DFT results

According to the study of a defect (r²SCAN+rVV10, against HSE06's band edges), a silver interstitial (Ag_{i}) in Hg1 Mg1 S1 Se1 (R3m, No. 160) has a defect formation energy at mid-gap under the most favorable growth conditions of 0.72 eV and an energy to form the interstitial from its elemental reservoir at a mid-gap Fermi level of 0.72 eV.
According to DFT (r2SCAN), Bi1 Sb7 Te12 (C2/m, No. 12) has a shear modulus μ of 14 GPa and an E of 35 GPa.
At the DFT (r2SCAN) level, N2 Ti5 (C2/c, No. 15) shows a Wulff shape elongation of 1.08, a Wulff shape flatness of 1.03, a relative area of the most exposed facet family in the Wulff construction of 23.5 %, a weighted surface energy of the Wulff shape of 2.35 J/m2, an E_f of a 5 nm nanoparticle of -0.976 eV/atom and a sphericity (Wulff construction) of 0.95.
At the r²SCAN+U level, a neutral vacant oxygen site (Va_{O}) in Ge2 Ni1 O6 Zn1 (C2/c, No. 15) shows a net magnetic moment of the vacancy supercell relative to the pristine supercell of 0.00 μB.
According to DFT (r2SCAN), Gd7 Mo12 O48 Pr1 (Cm, No. 8) has a ΔHf of -2.7 eV/atom.
At the r²SCAN+rVV10 level, YTc2 (P63/mmc) shows a compression modulus of 179 GPa.
At the r²SCAN+rVV10 level, Cd1 Ga1 N1 O1 (Pca2_1, No. 29) shows a calculated band gap of 0.8 eV.
According to r²SCAN+rVV10, K5 O10 P3 (C2/c, No. 15) has a compression modulus of 34 GPa.
At the DFT (r2SCAN) level, Zn2SnO4 (P4122) shows a calculated band gap of 2.0 eV.
In experiments on C1 F4 (C2/c), the volume is 13.32 Å³/atom (diffraction). At the r²SCAN+rVV10 level, C1 F4 (C2/c, No. 15) shows a mean atomic volume of 12 A^3/atom.
According to DFT (r2SCAN), Fe1 Ga1 Ge1 (Fddd, No. 70) has a mean atomic volume of 15 A^3/atom.
According to DFT (LDA), TaV2C2 (R-3m) has a compression modulus of 267 GPa.
At the DFT (r2SCAN) level, La1 Ni1 P1 (P6_3/mmc, No. 194) shows a compression modulus of 113 GPa.
According to hybrid DFT (HSE06), Al2 Be1 N4 Si1 (I-42m, No. 121) has a mean atomic volume of 9 A^3/atom.
At the revTPSS level, ZrCuSiAs (P4/nmm) shows a magnetic moment of 0.0 Bohr magnetons per atom.
At the DFT (r2SCAN) level, the (211) surface of Fe5Ni4 (I4/mmm) shows a surface energy γ of 2.5 J/m2.
According to HSEsol, Ga2BiP (I-42d) has a calculated smallest direct gap of 0.61 eV, a calculated band gap with SOC of 0.31 eV, a calculated density of 6.39 g/cm^3 and a formation energy ΔEcp relative to the most competing phases of 55 meV/atom.
At the DFT (r2SCAN) level, Ge1 Ni1 Sb1 (P2_1/c, No. 14) shows a shear modulus μ of 58 GPa and an E of 147 GPa.
According to hybrid DFT (HSE06), F5 O1 Sn2 (C2/m, No. 12) has a calculated smallest direct gap of 4.17 eV, a calculated band gap with SOC of 3.54 eV, a calculated density of 4.94 g/cm^3 and a formation energy ΔEcp relative to the most competing phases of -16 meV/atom.
At the r²SCAN+U+rVV10 level, the (010) surface of Ca2 Mo3 O8 (P-1, No. 2) shows an ionization potential (IP) of 4.8 eV.
According to DFT (r2SCAN), Pd13Zn3 (Amm2) has a calculated density of 11.18 g/cm^3, a formation energy ΔEcp relative to the most competing phases of 15 meV/atom, an E_coh per atom of 3.86 eV/atom and an electronic density of states at the Fermi level N(EF) of 0.94 per eV per atom.
At the DFT (r2SCAN) level, Pd4Cu3Ga2 (P-3m1) shows a mean atomic volume of 13 A^3/atom.
According to DFT (r2SCAN), the (02-21) surface of SrCa7Mg4O12 (P3m1) has a surface energy γ of 1.2 J/m2.
According to DFT (r2SCAN), C1 Cu24 Hf18 Si12 (Amm2, No. 38) (no spin) has a ΔHf of -0.5 eV/atom.
At the RPA, on RPBE's structures level, the (111) surface of Fe5 Pt3 (Cmmm, No. 65) shows an adsorption energy ΔE_ads of H at the random-phase approximation (RPA) level of -0.45 eV.
According to r²SCAN+rVV10, RuGa15Ge4Sb8Te4 (Cm) has a ΔHf of -0.1 eV/atom.
At the DFT (r2SCAN) level, Hf1 N2 Ti1 (R-3m, No. 166) shows a Wulff shape elongation of 1, a Wulff shape flatness of 1.01, a relative area of the most exposed facet family in the Wulff construction of 100 %, a weighted surface energy of the Wulff shape of 1.557 J/m2, an E_f of a 5 nm nanoparticle of -1.736 eV/atom and a sphericity (Wulff construction) of 0.81.
According to DFT (r2SCAN), Li2VO3 (C2/m) has a shear modulus μ of 79 GPa and an E of 194 GPa.
According to DFT (r2SCAN), Mn2 Ni1 S4 (Fd-3m, No. 227) has a magnetic moment of 0.9 Bohr magnetons per atom.
According to hybrid DFT (HSE06), Ga1 In1 S1 Se1 (P-3m1, No. 164) has a calculated smallest direct gap of 1.56 eV.
At the hybrid DFT (HSE06) level, Ag1 Nb1 Rb2 Te4 (Fddd, No. 70) shows a calculated band gap of 1.8 eV.
According to a fit to the RPA's screening (on r²SCAN's bands), In2 Se1 Te1 (P-6m2, No. 187) has a screening parameter μ of 1.14 Å⁻¹.